Calculated properties

orthorhombic GaAl3N2AsSb (Pmm2) was studied in WC, where its electronic density of states near the Fermi level (within about 0.4 eV) equals 0.176 states/eV per atom.
yuanjiangite (SnAu) (+3% uniaxial deformation along [1-100], cell otherwise fixed) was studied in SevenNet-l3i5 (machine-learned potential), where its strain-induced change in total energy equals 5.600 meV/atom and its longitudinal stress in uniaxial tension (+) or compression (−) equals 2.412 GPa.
Within PET-MAD-S 1.6 (machine-learned potential), tetragonal AlIn6As7 (I-4m2) is found to have a ΔEf of -0.4 eV/atom.
Within GGA-PBEsol, rhombohedral Zn2MgSr (R3m) is found to have a volume per atom of 25 Å³ per atom.
Within HSE, tetragonal ordered ScZr0.5Ti0.5Cu4 (I4/mmm) is found to have an electronic density of states near the Fermi level (within about 0.4 eV) of 0.256 states/eV per atom, a spin polarisation in the vicinity of the Fermi level of -2.88 % and a highest spin moment of any atom of 0.874 μB.
In the lab, unstrained HgTe (F-43m) shows a density of 8.079 g/cm³ (single crystal, 290 K). tetragonal HgTe (P42/mnm) (under biaxial strain of +1% in the (001) plane) was studied in r²SCAN, where its unit-cell parameter a equals 8.120 angstrom, its lattice constant c equals 4.608 angstrom, its density equals 7.176 g/cc, its mean distance to the closest neighbouring atom equals 2.820 angstrom, its min. Te–1NN distance equals 2.820 angstrom and its longest Te–neighbour distance in the first coordination sphere equals 2.910 angstrom.
Within r²SCAN, A15 V3Ge (-1.2% uniaxial deformation along [110]) is found to have an electronic density of states near the Fermi level (within about 0.2 eV) of 1.386 states/eV per atom, a strain-induced change in total energy of 0.701 meV/atom and a longitudinal stress in uniaxial tension (+) or compression (−) of -1.664 GPa.
Within HSEsol+SOC, tetragonal Al2ZnPtSr (I4mm) is found to have an electronic density of states near the Fermi level (within about 0.2 eV) of 0.442 states/eV per atom.
Within r²SCAN, rhombohedral ordered Sn0.4Ge0.6Se0.2Te0.8 (R3m) (under biaxial strain of -2.4% in the (11-20) plane) (remark: doubtful: the gap is so narrow that the bands may be crossed or inverted) is found to have a computed bandgap energy of 0.1 eV.
WC-type RuB was studied in GGA-PBEsol, where its electronic density of states near the Fermi level (within about 0.2 eV) equals 0.269 states/eV per atom, its ⟨vF⟩ equals 6.753 10⁵ m/s, its Voigt–Reuss–Hill shear modulus equals 194.6 GPa, its polycrystalline Young's modulus (Hill) equals 488.6 GPa, its elastic constant C11 equals 569.5 GPa and its elastic constant C12 equals 202.0 GPa.
hexagonal ordered BCl1.5I1.5 (P-6) was studied in r2SCAN+D3(BJ), where its ΔEf equals -0.7 eV/atom.
Within GGA-PBEsol, orthorhombic Nb2Hf2N3 (Imm2) (at the lattice parameters of Hf2W2N3) is found to have a λ of 0.540 and an electronic mean free path at T = 300 K of 4.543 nm.
triclinic Nb4N4SO3 (P1) was studied in HSE, where its volume per atom equals 12 Å³ per atom.
Within GGA-PBEsol, NbPdS2 (P-6m2) (remark: without LO-TO splitting) is found to have a highest optical phonon frequency at Γ of 504 cm⁻¹.
Within HSE, LaY5Sc2O12 (P1) is found to have a computed bandgap energy of 6.0 eV.
Within HSE, hexagonal SnTiScN (P-6m2) is found to have an electronic density of states near the Fermi level (within about 0.2 eV) of 0.399 states/eV per atom.
Within HSE, rhombohedral Au3Ca2Si (R-3m) is found to have an electronic density of states near the Fermi level (within about 0.2 eV) of 0.328 states/eV per atom.
Measurements on unstrained BaSi2 (P-3m1) find a volume of 25.20 Å³/atom (diffraction). Within HSEsol, trigonal BaSi2 (under biaxial strain of +1.5% in the (10-10) plane) is found to have a volume per atom of 25 Å³ per atom.
As measured, unstrained Ni3V (I4/mmm) has a volume of 11.14 Å³/atom (diffraction). D022 Ni3V (under biaxial strain of -1.5% in the (001) plane) was studied in GGA-PBEsol, where its volume per atom equals 11 Å³ per atom.
trigonal NbTi4S5Se5 (P3m1) was studied in rVV10, where its ΔEf equals -1.2 eV/atom.
triclinic ordered CuIn0.5Al0.5Se1.5S0.5 (P1) was studied in PET-MAD-S 1.6 (machine-learned potential), where its ΔEf equals -0.7 eV/atom.
Within LDA, cubic NbBaO3 is found to have a ΔEf of -3.4 eV/atom.
tetragonal Nb2W5Ta (I4/mmm) (at the lattice parameters of TaW5Mo2) was studied in GGA-PBEsol, where its electronic density of states near the Fermi level (within about 0.2 eV) equals 0.428 states/eV per atom.
Within GGA-PBEsol, tetragonal ZnPtBa2N (P4/mmm) is found to have a density of 7.320 g/cc, a mean distance to the closest neighbouring atom of 2.592 angstrom, a unit-cell parameter a of 5.726 angstrom, a lattice constant c of 3.799 angstrom and a mean bond length between the Pt site and its 2 nearest neighbours of 1.899 angstrom.
Hg7S2Se3Te2 (R3m) was studied in HSE, where its ΔEf equals -0.3 eV/atom.
CaF2-type Al2Pt (+1.12% [001]/[110] shear strain) was studied in r2SCAN+rVV10, where its electronic density of states near the Fermi level (within about 0.2 eV) equals 0.377 states/eV per atom, its ⟨vF⟩ equals 10.35 10⁵ m/s, its strain-induced change in total energy equals 0.376 meV/atom and its τ equals 0.599 GPa.
tetragonal MoV4C4 (I4/m) was studied in HSE, where its electronic density of states near the Fermi level (within about 0.2 eV) equals 0.350 states/eV per atom, its Voigt–Reuss–Hill shear modulus equals 183.8 GPa, its polycrystalline Young's modulus (Hill) equals 447.1 GPa, its elastic constant C11 equals 471.2 GPa, its elastic constant C12 equals 91.16 GPa and its elastic constant C13 equals 161.4 GPa.
monoclinic Al5Pt (C2/m) was studied in optB86b-vdW, where its volume per atom equals 16 Å³ per atom.
tetragonal Ga2CuRh4Cr (P4/mmm) (P = 5 GPa) was studied in GGA-PBEsol, where its total magnetic moment per atom equals 0.0 μB per atom.
CuC2N2O2 (P-1) was studied in HSE06+D3(BJ) (remark: not the ground state), where its volume per atom equals 13 Å³ per atom.
trigonal Ti4Hf2CN5 (P3m1) was studied in PET-MAD-S 1.6 (machine-learned potential), where its Voigt–Reuss–Hill shear modulus equals 157.4 GPa, its polycrystalline Young's modulus (Hill) equals 388.3 GPa, its elastic constant C11 equals 441.0 GPa, its elastic constant C12 equals 133.7 GPa, its elastic constant C13 equals 156.3 GPa and its elastic constant C33 equals 410.1 GPa.
hexagonal ZnP2 (P63/mmc) (at the lattice parameters of HgP2) was studied in GGA-PBEsol (remark: doubtful), where its frequency of the lowest Γ-point optical mode (negative values denote imaginary frequencies) equals -38.34 cm⁻¹.